First-principles data

When neutral antisite Ag on the Cu sublattice in Pd-Ag-Cu compound Pd3AgCu2 (P4/mmm, tetragonal) (24-atom cell, from the pure elements) is calculated with DFT-PBEsol, the formation energy is 0.54 eV.

Measurements on undoped YTaO4 (C2/c) find a band gap of 5.0 eV (transmittance). We ran r2SCANh on K on the Y site in M-yttrium orthotantalate (1 in 8) (remark: doubtful: the cell isn't fully relaxed) and found that its calculated widest gap near the Fermi level is 3.267 eV, its calculated gap between filled and empty levels is 1.817 eV, its net spin moment of the cell is 2 μB and its largest spin moment on one atom is 0.700 μB.

We ran PET-OMat-S (machine-learned potential) on barium calcium arsenide (Ba5CaAs6) (Amm2, orthorhombic) and found that its bulk modulus is 32 GPa.

When Bi2SeSCl2 (Pmc21, orthorhombic) is calculated with r2SCAN+D4, the volume is 27.5 Å³ per atom.

We ran DFT-PBEsol on gadolinium nickelate (GdNiO3) (R-3c, rhombohedral) and found that its elastic constant C13 is 141.7 GPa, its elastic constant C33 is 285.3 GPa, its elastic constant C44 is 74.39 GPa, its largest spin moment on one atom is 6.859 μB and its Poisson's ratio (Hill average) is 0.344.

We ran DFT-HSE06 on Ga on the In site in Ba-Zn-In compound Ba4ZnIn2 (I4/mmm, tetragonal) (1 in 8) and found that its substitution energy is 0.27 eV.

We ran DFT-r2SCAN on the (010) surface of CaWO4 (P2/c) (11.5 Å film) and found that its electron affinity is 3.57 eV.

When Al on the Ni site in Pd-Ni compound Pd5Ni2 (I4/mmm, tetragonal) (1 in 10) is calculated with PET-OMat-S (machine-learned potential), the substitution energy is -2.05 eV.

We ran DFT-r2SCAN on Na on the Ca site in calcium ruthenium trioxide (CaRuO3) (P6322, hexagonal) (1 in 6) and found that its lattice constant a is 5.491 Å, its lattice constant c is 5.096 Å, its mean distance from the doped site to its 6 nearest neighbours is 2.408 Å and its change in volume per atom is 0.147 %.

When neutral antisite Sc on the Al sublattice in scandium gallium aluminum nitride (Sc2GaAlN4) (Pm, monoclinic) (32-atom cell, from the pure elements) is calculated with r2SCAN+D3(BJ), the formation energy is -0.43 eV.

We ran DFT-HSE06 on Si2C (I-4m2) and found that its density of states within about 0.4 eV of the Fermi level is 0.068 states/eV per atom.

When the Fe-Co-Pd compound FeCo6Pd (P3m1, trigonal) is calculated with DFT-HSE06 (remark: doubtful: the run may have ended in a false, metastable or unconverged electronic or spin state), the density of states within about 0.2 eV of the Fermi level is 0.279 states/eV per atom and the spin polarisation near the Fermi level is -21.84 %.

When niobium chromium telluride (NbCrTe5) (P21/m, monoclinic) is calculated with DFT-HSE06 (remark: doubtful: it includes the strain energy of another functional's geometry), the formation energy is -0.44 eV per atom.

We ran N12-SX on Mn2SnS4 (Cmmm) and found that its calculated widest gap near the Fermi level is 1.145 eV, its calculated gap between filled and empty levels is 1.145 eV and its largest spin moment on one atom is 4.316 μB.

When the Ni-Cu compound Ni3Cu (C2/m, monoclinic) is calculated with DFT-r2SCAN, the density of states within about 0.2 eV of the Fermi level is 0.936 states/eV per atom, the mean Fermi velocity is 3.046 10⁵ m/s, the spin polarisation near the Fermi level is -66.67 % and the largest spin moment on one atom is 0.705 μB.

When Co on the Ti site (7-fold site) in titanium telluride (Ti5Te4) (I4/m, tetragonal) (1 in 15) is calculated with DFT-r2SCAN, the density of states within about 0.4 eV of the Fermi level is 0.901 states/eV per atom.

Experiment gives Ba2BiTaO6 (R-3) a band gap of 3.2 eV (film, 40 nm, optical absorption). When rhombohedral Ba2BiTaO6 is calculated with DFT-HSE06, the calculated widest gap near the Fermi level is 3.613 eV and the calculated gap between filled and empty levels is 3.613 eV.

When Cd substituting for Cu in LaCuS2 (P21/c) (12.5% Cd) is calculated with DFT-HSE06, the calculated widest gap near the Fermi level is 1.401 eV and the calculated gap between filled and empty levels is 0.000 eV.

We ran DFT-r2SCAN on the (001) face of W-Ru compound WRu2 (I41/amd, tetragonal) (5.9 Å film) and found that its mean distance to the nearest neighbour is 2.656 Å, its distance between the film's outermost nuclei is 3.827 Å and its shortest distance between two atoms is 2.634 Å.

When a neutral vacant Y site (site 2 of 2) in Y-In compound YIn3 (C2/m, monoclinic) (36-atom cell) is calculated with DFT-PBEsol, the density of states within about 0.4 eV of the Fermi level is 0.446 states/eV per atom.

When the Y-Ni-Zn-Sn compound YNi4ZnSn2 (R-3m, rhombohedral) is calculated with DFT-PBEsol, the formation energy is -0.36 eV per atom.

We ran DFT-HSE06 on a (100) film of Y2Mo2Ge2C (about 9 Å thick (on the ordered crystal's own axes), with Cr for the outermost Mo) and found that its density of states within about 0.2 eV of the Fermi level is 0.334 states/eV per atom, its spin polarisation near the Fermi level is -33.75 % and its largest spin moment on one atom is 3.012 μB.

We ran DFT-HSE06 on a neutral In-on-Sb antisite (site 3 of 5) in In2Al4PSb5 (P1) (24-atom cell) and found that its calculated gap between filled and empty levels is 0.000 eV.

When the (0001) face of Mn-Ni compound Mn3Ni (P63/mmc, hexagonal) (7.8 Å film) is calculated with DFT-r2SCAN, the work function is 5.35 eV.